NbW2Mo2 in C2/m, (100) surface, 13.1 Å film | PBE | surface formation energy: 3.36 J/m²
SnGe4Si in P3m1, No. 156 | r2SCAN (remark: doubtful) | near-Fermi-level density of states (DOS, window half-width ≈ 0.2 eV): 0.021 states/eV per atom
wurtzite CdTe in P63mc, (11-20) surface, 4.6 Å film | PBEsol | ionization energy: 5.56 eV [measured: CdTe (phase not stated): ionisation energy = 5.78 eV (photothreshold)]
GeC3O8 in C2, No. 5, Sb substitutional on C (site 2 of 2), 1-in-6 replacement | PBEsol+D3(BJ) (remark: doubtful: it includes the strain energy of another functional's geometry) | substitutional energy: -0.12 eV
Pb5S4Te in R-3m, No. 166, (11-20) surface, 8.6 Å slab | HSE03 | ionization energy: 4.98 eV
In3P2As in I-4m2, No. 119, (100) surface, 8.4 Å slab | PBEsol | EA: 4.01 eV
CuPt-type InGaAs2, Pb substitutional on In, 1-in-7 replacement | MACE-MPA-0+D3(BJ) (machine-learned potential) | substitutional energy: 1.05 eV
Sn2Si4C5Ge in P3m1, No. 156, neutral interstitial H atom, 36-atom host supercell | LDA | near-Fermi-level density of states (DOS, window half-width ≈ 0.4 eV): 0.084 states/eV per atom
Ag2F in P-3m1, (11-20) surface, 7.2 Å film | PBEsol | calculated energy band gap: 0.00 eV [measured: bulk Ag2F (P-3m1): band gap = 0 eV (a metal, no gap)]
SnGeBi4Te8 in C2/m, No. 12, 2D sheet, 2 monolayers | rev-vdW-DF2 | cleavage energy Ecl: 0.33 J/m²
Os in P63/mmc, neutral N interstitial, under +1.5% of biaxial strain in the (0001) plane, 36-atom cell, from the pure elements | PET-OMat-S (machine-learned potential) | E_form: 3.21 eV
thortveitite-type indium germanate in C2/m, No. 12 | BLYP (remark: doubtful: it includes the strain energy of another functional's geometry) | formation enthalpy: -1.61 eV/atom
GaAl2N3 in Cm, No. 8, neutral interstitial O atom, 36-atom supercell, referenced to the pure elements | SevenNet-l3i5+D3(BJ) (machine-learned potential) | E_form: 1.50 eV
InAlNSb in P3m1, No. 156 | PBEsol | lattice parameter a: 3.877 Å | c-axis lattice parameter: 6.566 Å | ρ: 5.393 g/cc | mean nearest-neighbour (NN) spacing: 2.157 Å | shortest nearest-neighbor distance: 1.863 Å
CsLiTeO4 in I-4, No. 82, (100) surface, 15.1 Å slab | PBE | ionization energy: 6.74 eV
Pt2CdZn in P4/mmm, No. 123 | LDA | near-Fermi-level density of states (DOS, window half-width ≈ 0.4 eV): 0.235 states/eV per atom
Ta5Nb in P2/m, No. 10 | PBEsol | volume: 17.7 Å^3/atom
TiTaAl4 in Amm2, No. 38, (010) surface, 5.9 Å slab | PBE | mean nearest-neighbour (NN) spacing: 2.727 Å | separation of the film's two opposite outermost atomic planes: 4.073 Å | shortest nearest-neighbor distance: 2.663 Å
Sr2CuO4 in I4/mmm, No. 139 | PBE (remark: doubtful) | near-Fermi-level density of states (DOS, window half-width ≈ 0.2 eV): 0.306 states/eV per atom
D019 WCo3 in P63/mmc, No. 194, (0001) surface, 6.1 Å slab | PBE | work function φ: 4.76 eV
Ag2CuSn in Pmm2, Au substituting for Ag (site 1 of 3), 25% Au | PBE | near-Fermi-level density of states (DOS, window half-width ≈ 0.4 eV): 0.285 states/eV per atom
FeB-type titanium monosilicide in Pnma, No. 62, (010) surface, 3.6 Å slab | PBE (remark: doubtful: it includes the strain energy of another functional's geometry) | surface formation energy: 1.97 J/m²
In5AlAsNSb4 in Pm, No. 6 | r2SCAN | ρ: 5.588 g/cc | mean nearest-neighbour (NN) spacing: 2.513 Å | lattice parameter a: 7.564 Å | length of lattice vector b: 4.335 Å | c-axis lattice parameter: 10.67 Å | ∠(a, c) of the conventional cell: 90.47 °
W2C in Pbcn, (001) surface, 10.4 Å film | PBEsol | calculated energy band gap: 0.00 eV [measured: bulk W2C (orthorhombic, Pbcn): band gap = 0 eV (metallic, no gap)]